DFT results

crystal, space group, case, method, average volume per atom [Å^3/atom], measured
Ag2HfMoO6, R-3, -, PET-OMAD-S (machine-learned potential), 12, -
Se, #12, at 3 GPa, DFT (r2SCAN), 22, "Se (P21/c) at ambient pressure: volume 29.81 Å³/atom (299 K, diffraction)"
vacancy-ordered double perovskite Cs2SnCl6, Fm-3m, -1% biaxial strain in the (110) plane, PET-OMAD-S (machine-learned potential), 30, unstrained Cs2SnCl6 (Fm-3m): volume 30.77 Å³/atom (diffraction)
BaFe2HfO6, #146, -1.2% biaxial strain in the (0001) plane, DFT (PBEsol), 12, -
AlGa2In3N6, #157, -, PET-OMat-S (machine-learned potential), 14, -
AlGa3O6, #8, -, GFN1-xTB (tight binding), 11, -
Pb2SSe, #166, -, DFT (r2SCAN), 28, -
AlGa4NP4, #160, -, PET-OMat-S (machine-learned potential), 19, -
CsReS4, I41/amd, -, MACE-MPA-0+D3(BJ) (machine-learned potential), 32, -
CNZr2, #47, -, DFT (PBE), 13, -
Al2As6Ga5Sb, #160, -, GFN1-xTB (tight binding), 24, -
cubic diamond (C), -, -, DFT (LDA), 6, volume 5.67 Å³/atom (diffraction)
Bi4BrCl3O4, #38, -, PBE+D3(BJ), 19, -
AlGa2Sb3, #156, -, DFT (r2SCAN), 29, -
Ga2Ni3Sn2, #8, +1% uniaxial strain along [100], MACE-MPA-0 (machine-learned potential), 17, -
Ge5Sn3, #6, -, GFN1-xTB (tight binding), 27, -
HfMnV, #74, +2% uniaxial strain along [001], DFT (PBE), 15, -
MoN2Nb, #156, -, PET-OMat-S (machine-learned potential), 13, -
MoS2Se2W, #187, -2% uniaxial strain along [1-100], GFN1-xTB (tight binding), 18, -
simple cubic Sb, -, at 1 GPa, LAK, 31, Sb (Pm-3m) at ambient pressure: volume 31.55 Å³/atom (diffraction)
ReS4Sn, #187, +3% uniaxial strain along [1-100], PBE+D3(BJ), 20, -
ZrTa, R-3m, -, MACE-MPA-0 (machine-learned potential), 20, -
8H-SZn, #186, -1.2% biaxial strain in the (0001) plane, Stillinger-Weber (force field), 20, "unstrained SZn (8-layer polytype, P63mc): volume 19.71 Å³/atom (diffraction)"
hexagonal close-packed Lu, -, at 6 GPa, RPBE, 27, Lu (P63/mmc) at ambient pressure: volume 29.69 Å³/atom (diffraction)